DFT results

Calculations on YScGa2O6 (P-3m1) (ε_biax = -3% in the (10-10) plane) with GGA-PBEsol yield an electron effective mass of 0.37 electron masses.
With GGA-PBE, we obtain for Sc3InAlN5 (R3m) (+1% axial strain in the [1-100] direction) (remark: doubtful) an electron effective mass of 0.47 electron masses.
With GGA-PBE, we obtain for ScBi2AlO6 (P-6m2) an electron effective mass of 0.30 electron masses.
With GGA-PBE, we obtain for MgGeO2 (P4/nmm) an electron effective mass of 0.45 electron masses.
Calculations on Ag5PS4Cl2 (Amm2) with revPBE yield an electron effective mass of 0.24 electron masses.
Calculations on defect chalcopyrite ZnIn2Te4 (at 3 GPa) with PBE+D3(BJ) yield an electron effective mass of 0.32 electron masses.
Calculations on Bi2CoFeO6 (R3) with vdW-DF-cx (remark: doubtful: the gap is so narrow that the bands may be inverted) yield an electron effective mass of 1.21 electron masses.
With GGA-PBEsol, we obtain for ScInN2 (C2/m) (ε_biax = +1.5% in the (001) plane) (remark: doubtful) an electron effective mass of 0.17 electron masses.
Calculations on Pb2AlTaO6 (P4/mmm) with GGA-PBEsol (remark: doubtful) yield an electron effective mass of 0.41 electron masses.
With vdW-DF-cx, we obtain for Ga3AlB2N6 (Amm2) an electron effective mass of 0.33 electron masses.
Calculations on Y3LuSi6N8O6 (Cm) with r²SCAN yield an electron effective mass of 0.64 electron masses.
With r2SCAN+D3(BJ), we obtain for α-LiAlO2 (R-3m) an electron effective mass of 0.52 electron masses.
With GGA-PBEsol, we obtain for La3TaO7 (C2221) (remark: doubtful) an electron effective mass of 1.27 electron masses.
Calculations on SnSi3O8 (P2/m) with revPBE yield an electron effective mass of 0.38 electron masses.
Calculations on 15R-SiC with revTPSS yield an electron effective mass of 0.33 electron masses. Measurements on it find an electron mass of 1 m_e (15R).
Calculations on CdZnTe2 (P3m1) (+1.6% (0001) biaxial strain, out-of-plane dimension fixed) with PBE+D3(BJ) yield an electron effective mass of 0.07 electron masses.
Calculations on ZnO (P63mc) with LDA yield an electron effective mass of 0.11 electron masses. Experiment gives ZnO (wurtzite, P63mc) an electron mass of 0.28 m_e (isotropic).
Calculations on Pb2ZrSnO6 (Amm2) (+2% biaxial strain in the (001) plane) with GGA-PBEsol yield an electron effective mass of 0.34 electron masses.
With r2SCAN+D4, we obtain for AlB3N4 (P3m1) (ε_biax = -2% in the (11-20) plane) an electron effective mass of 0.67 electron masses.
With PBEsol+D3(BJ), we obtain for PbSi2C3 (Imm2) (+1.6% axial strain in the [010] direction) an electron effective mass of 0.27 electron masses.
With GGA-PBEsol, we obtain for InGa4As5 (I-4m2) (ε_biax = -3% in the (110) plane) (remark: doubtful: the gap is so narrow that the bands may be inverted) an electron effective mass of 0.02 electron masses.
Calculations on ZrTi3O8 (Cm) with GFN1-xTB (tight binding) (remark: doubtful) yield an electron effective mass of 3.04 electron masses.
Calculations on alpha-Ga2O3 (+2% axial strain in the [0001] direction) with LDA yield an electron effective mass of 0.22 electron masses. Measurements on Ga2O3 (alpha (corundum, rhombohedral), R-3c) find an electron mass of 0.316 m_e (film, along c, infrared ellipsometry).
With PBE+D3, we obtain for Cs6AuCuO2 (P-6m2) an electron effective mass of 0.47 electron masses.
Calculations on ScVAs2Br2 (Pm) (+1.5% axial strain in the [010] direction) with LDA (remark: doubtful) yield an electron effective mass of 1.54 electron masses.
Calculations on InGa3Se4 (P3m1) with optB88-vdW yield an electron effective mass of 0.10 electron masses.
With GGA-PBE, we obtain for ScTaPd2Si2 (R3m) an electron effective mass of 1.01 electron masses.
With r²SCAN, we obtain for Ruddlesden-Popper Sr2ZrO4 (ε_biax = +0.8% in the (001) plane) (remark: doubtful) an electron effective mass of 0.55 electron masses.
With GGA-PBEsol, we obtain for Ge2Sc2STe4 (Cm) (remark: doubtful) an electron effective mass of 0.76 electron masses.
With GGA-PBEsol, we obtain for SnSi2O6 (C222) an electron effective mass of 0.62 electron masses.
With GGA-PBEsol, we obtain for YSc2F9 (Cmmm) (remark: doubtful) an electron effective mass of 2.30 electron masses.
Calculations on a 2D sheet of WSSe with GFN1-xTB (tight binding) yield an electron effective mass of 0.44 electron masses.